Simulation summary

When Mn<sub>3</sub>Cr<sub>5</sub> (space group Im-3m) is calculated with r2SCAN meta-GGA, the volume per atom is 11.1 Å³ per atom. We ran PBEsol+DMFT on PdTeI<sub>2</sub> (space group P2<sub>1</sub>/m) (+0.75% shear deformation between [100] and [010]) and found that its highest long-lived on-site d-electron moment in the paramagnetic (PM) phase is 0.000 Bohr magnetons, its highest instantaneous on-site magnetic moment of the d electrons is 0.713 Bohr magnetons and its ratio of the quasiparticle effective mass to the band mass is 1.012. When stolzite (lead(II) tungstate) is calculated with HSEsol, the computed band gap E<sub>g</sub> is 4.44 eV. Experiment gives it a band gap of 3.9 eV (scheelite). We ran r2SCAN+D3(BJ)-ATM on C<sub>16</sub>H<sub>14</sub>IN<sub>3</sub>S<sub>2</sub> (space group P1) and found that its volume per atom is 11.3 Å³ per atom. We ran HSE06 hybrid DFT on hexagonal strontium nickelate (space group P6<sub>3</sub>/mmc) (uniaxial [1-100] strain of +1.5%) (remark: doubtful) and found that its effective mass of electrons is 1.30 m_e. When NaAg<sub>3</sub>HfTe<sub>4</sub> (space group P-43m) is calculated with DFT (PBEsol), the bulk modulus B<sub>0</sub> is 33 GPa. We ran rVV10 on C6H12N2Te4 (space group P-1) and found that its formation energy per atom is 0.03 eV per atom. When Ca3HfSnO7 (space group I4mm) is calculated with GW (G0W0@HSE06), the computed band gap E<sub>g</sub> is 5.31 eV. When LaScRu<sub>2</sub>O<sub>6</sub> (space group R3) is calculated with r2SCAN meta-GGA, the DOS near E<sub>F</sub> (about ±0.2 eV) is 0.415 states/eV per atom, the spin polarization near the Fermi level is -99.82 % and the largest local spin magnetic moment μ<sub>spin</sub> is 0.821 Bohr magnetons. We ran MACE-MPA-0 (machine-learned potential) on YNbSe4 (space group C2/c) and found that its volume per atom is 25.2 Å³ per atom. We ran DFT (PBEsol) on MoNiCu<sub>5</sub> (space group Cm) and found that its crystallographic density D<sub>x</sub> is 9.485 g/cm^3, its average nearest-neighbour interatomic distance is 2.492 Å, its lattice parameter a is 8.491 Å, its cell parameter along the b axis is 2.504 Å, its lattice parameter c is 7.825 Å and its cell angle beta (conventional cell) is 96.19 degrees. We ran r2SCAN+D3(BJ)+SOC on ZrICl (space group P1) (P1 order) (remark: doubtful: it includes the strain energy of another functional's geometry) and found that its E − E(C2/m ordering) is 36.01 meV atom⁻¹. We ran HSE06 hybrid DFT on YAlO<sub>3</sub> (yttrium orthoaluminate) (space group Pnma) (-0.5% (001) biaxial strain) and found that its lattice parameter a is 5.302 Å, its cell parameter along the b axis is 7.323 Å, its lattice parameter c is 5.185 Å, its crystallographic density D<sub>x</sub> is 5.407 g/cm^3, its average nearest-neighbour interatomic distance is 1.966 Å and its shortest bond length from Al to its first coordination sphere is 1.888 Å. Experiment gives YAlO3 (Pnma) a = 5.33, b = 7.37, c = 5.18 Å (on the paper's own axes). Experiment gives unstrained YAlO3 (Pnma) a density of 5.37 g/cm³ (298 K, Ce-activated). We ran MS-PBEl on Ca<sub>2</sub>Pt<sub>2</sub>In (space group C2/c) and found that its DOS near E<sub>F</sub> (about ±0.2 eV) is 0.334 states/eV per atom. We ran DFT (PBEsol) on ordered W<sub>0.5</sub>Mo<sub>0.5</sub>Co (space group P4/mmm) and found that its single-crystal elastic constant C13 is 195.2 GPa, its single-crystal elastic constant C33 is 468.2 GPa, its single-crystal elastic constant C44 is 180.1 GPa, its ν<sub>H</sub> is 0.299, its polycrystalline longitudinal elastic wave velocity v<sub>l</sub> is 6.039 km/s and its S-wave velocity of the polycrystalline material is 3.234 km/s. When BaYb<sub>2</sub>NiO<sub>5</sub> (space group Immm) (uniaxial [001] strain of +1.5%) is calculated with HSE06 hybrid DFT (remark: 4f levels left out), the computed band gap E<sub>g</sub> is 3.39 eV. When AgSe (space group I4/m) (uniaxial [001] strain of -1.2%) is calculated with PET-OMAD-S (machine-learned potential), the volume per atom is 23.5 Å³ per atom. We ran r2SCAN meta-GGA on Nb<sub>2</sub>Mn<sub>3</sub>Pt (space group P6<sub>3</sub>/mmc) and found that its lattice parameter a is 4.786 Å, its lattice parameter c is 8.298 Å, its crystallographic density D<sub>x</sub> is 11.01 g/cm^3 and its average nearest-neighbour interatomic distance is 2.471 Å. When TaW<sub>2</sub>Al<sub>6</sub> (space group C222) is calculated with DFT-LDA, the R(589 nm) is 47.48 %, the n at 589 nm is 2.481, the extinction coefficient κ (λ = 589 nm) is 2.603, the n at 193 nm is 1.861 and the extinction coefficient κ (λ = 193 nm) is 3.265. When BaMgIn<sub>3</sub> (space group I-4m2) (+1.5% strain along [100], no Poisson relaxation) is calculated with DFT (PBEsol), the computed band gap E<sub>g</sub> is 0.00 eV. When SbOBr (antimony oxybromide) (space group P4/nmm) (+4.5% (001) biaxial strain) is calculated with vdW-DF-cx (remark: doubtful: it relaxed to a cell whose proportions differ from the given one's by over 8%), the effective mass of electrons is 0.46 m_e. We ran DFT (PBEsol) on In<sub>2</sub>NBi (space group P4/nmm) (fixed La<sub>2</sub>NBi cell) and found that its DOS near E<sub>F</sub> (about ±0.2 eV) is 0.644 states/eV per atom. When In<sub>3</sub>AlGa<sub>2</sub>P<sub>3</sub>Sb<sub>3</sub> (space group P31m) (P31m ordering, 67% unlike pairs) is calculated with HSEsol, the computed band gap E<sub>g</sub> is 0.55 eV. We ran vdW-DF3-opt2 on Cu5Hg2Al (space group I4/mmm) and found that its DOS near E<sub>F</sub> (about ±0.2 eV) is 0.250 states/eV per atom.